First-principles data

RPBE gives Li6MnCl8 [Fm-3m] a B$_{0}$ of 23 GPa.
AM05 predicts that Al$_{4}$HfZrC$_{5}$ [R3m] (under biaxial strain of -3% in the (0001) plane) has a calculated bandgap of 0.00 eV.
LDA gives BaSrHfTiO$_{6}$ [Pmm2] a calculated minimum direct band gap of 2.529 eV.
PBE predicts that NaBa$_{2}$Ta$_{3}$O$_{10}$ [P4/mmm] has a ρ$_{calc}$ of 6.686 g/cm³, an avg. NN distance r$_{NN}$ of 2.116 Å, an a-axis length of 3.960 Å, a c lattice constant of 15.84 Å and a ⟨d$_{NN}$⟩ (Ba site, 12-fold coordination) of 2.891 Å.
SevenNet-0 (machine-learned potential) predicts that Ni$_{2}$GeSi [P2$_{1}$/m] (under biaxial strain of -1% in the (001) plane) has a strain energy of 1.126 meV per atom and a mean in-plane stress (negative in compression) of -1.393 GPa.
MACE-MPA-0 (machine-learned potential) gives W$_{3}$MoO$_{12}$ [P4] ((001) biaxial strain, ε$_{∥}$ = +1.5%, ε$_{⊥}$ = 0) a strain energy of 4.977 meV per atom and a mean in-plane stress (negative in compression) of 4.826 GPa.
BLYP predicts that Pt$_{3}$Zn$_{3}$Sn$_{2}$ [Pm] (+3.6% shear deformation between [010] and [100]) (remark: doubtful: it relaxed to a cell whose proportions differ from the given one's by over 8%) has a calculated bandgap of 0.00 eV.
rev-vdW-DF2 gives InB$_{3}$N$_{4}$ [C2/m] an a-axis length of 13.41 Å, a length of lattice vector b of 2.629 Å, a c lattice constant of 9.940 Å, a ρ$_{calc}$ of 3.976 g/cm³, an avg. NN distance r$_{NN}$ of 1.531 Å and an interaxial angle β in the conventional cell of 104.3 °.
SevenNet-l3i5+D3(BJ) (machine-learned potential) predicts that 4H-SiC has a relative total energy (R3m phase taken as zero) of 1.26 meV per atom.
PBEsol predicts that Ta2CrN3 [P-6] has a net magnetic moment μ of 0.19 μB/atom.
RPBE gives LiF [Fm-3m] a ΔH$_{f}$ of -2.86 eV atom⁻¹. In the lab, it shows a formation enthalpy of -612.1 kJ/mol, or -3.172 eV/atom (cubic, 298 K).
MACE-MPA-0 (machine-learned potential) predicts that MnCoPdNi [Pmm2] (under biaxial strain of +1.5% in the (001) plane) has an atomic volume of 13.2 Å³/atom.
LAK gives LiFeHf$_{2}$O$_{6}$ [Pmm2] (under 8 GPa) a largest single-site spin moment (m$_{max}$) of 4.110 μ_B.
PET-MAD-S 1.6 (machine-learned potential) gives LaNi$_{2}$P$_{2}$ [I4/mmm] (remark: doubtful: it relaxed to a cell whose proportions differ from the given one's by over 8%; without LO-TO splitting) a highest-frequency Γ mode without LO–TO splitting of 317 1/cm.
LAK gives Zr$_{6}$C$_{5}$N [P$\bar{3}$m1] (remark: doubtful: it includes the strain energy of another functional's geometry) a ΔH$_{f}$ of -1.14 eV atom⁻¹.
PBE predicts that Ca$_{2}$Cr$_{15}$Ga$_{2}$ [R$\bar{3}$m] has a net magnetic moment μ of 0.00 μB/atom.
SevenNet-0 (machine-learned potential) gives TlCuO [Cmme] (remark: doubtful: it relaxed to a cell whose proportions differ from the given one's by over 8%; without LO-TO splitting) a highest-frequency Γ mode without LO–TO splitting of 783 1/cm.
HSE06 predicts that orthorhombic ZnSb [Pbca] (+2% strain applied along the [100] axis) has a calculated bandgap of 0.66 eV. As measured, unstrained ZnSb (Pbca) has a band gap of 0.5 eV.
PBEsol gives perovskite-type YRh3B [Pm-3m] a ν$_{VRH}$ of 0.294, an isotropic aggregate V$_{P}$ of 5.916 km s⁻¹, a v$_{t}$ (polycrystal) of 3.197 km s⁻¹ and a θ$_{D}$^el of 437.8 K.
PBEsol predicts that Mg3CuO4 [C2/m] has a calculated bandgap of 0.00 eV.
r2SCAN gives Au$_{2}$PdSn [Fm$\bar{3}$m] a ΔH$_{f}$ of -0.11 eV atom⁻¹.
PBE predicts that LaCuHf$_{2}$O$_{6}$ [P4/mmm] (fixed LaCuTi$_{2}$O$_{6}$ cell) has an avg. NN distance r$_{NN}$ of 2.093 Å and a ⟨d$_{NN}$⟩ (Hf site, 6-fold coordination) of 1.965 Å.
PBEsol gives In$_{3}$NAsSb [P3m1] ((0001) biaxial strain, ε$_{∥}$ = +1.6%, ε$_{⊥}$ = 0) a density of electronic states g(E) within roughly 0.4 eV on either side of the Fermi level of 0.153 states/eV per atom, a strain energy of 4.864 meV per atom and a mean in-plane stress (negative in compression) of 1.824 GPa.
r2SCAN predicts that Ti3CrCN3 [Cm] (-3% uniaxial strain along [001], other dimensions held) has a net magnetic moment μ of 0.21 μB/atom.
MACE-MPA-0 (machine-learned potential) predicts that Sr$_{3}$GaNbO$_{7}$ [I4mm] has a min. optical phonon freq. at Γ (imag. as negative) of 61.41 1/cm.
PBEsol predicts that SrSO$_{3}$ [P2$_{1}$/m] has a ⟨d$_{NN}$⟩ (Sr site, 9-fold coordination) of 2.682 Å.
MACE-MPA-0 (machine-learned potential) gives Sn5C3 [P-43m] a modulus of rigidity (Hill average) of 31.29 GPa, a Young's modulus E in the Hill approximation of 85.24 GPa, an elastic stiffness constant C$_{11}$ of 129.6 GPa, an elastic stiffness constant C$_{12}$ of 89.91 GPa, an elastic stiffness constant C$_{44}$ of 42.47 GPa and a ν$_{VRH}$ of 0.362.
PBE+U gives Pb$_{2}$FeNbO$_{6}$ [P4/mmm] a net magnetic moment μ of 0.50 μB/atom.
PBE+U predicts that TmMn3Fe4O12 [Immm] has a ΔH$_{f}$ of -2.07 eV atom⁻¹.
PBEsol gives MnO [R$\bar{3}$m] (under biaxial strain of -1.5% in the (0001) plane) an atomic volume of 10.3 Å³/atom. As measured, unstrained MnO (Fm-3m) has a volume of 10.98 Å³/atom (diffraction).
PBE+U predicts that Li$_{2}$AgNiO$_{3}$ [Pm] has an a-axis length of 8.500 Å, a length of lattice vector b of 4.212 Å, a c lattice constant of 8.572 Å and an interaxial angle β in the conventional cell of 90.10 °.
r2SCAN gives Ga$_{2}$AlN$_{3}$ [Immm] a longest N–X distance (X = first-shell neighbor) of 2.121 Å.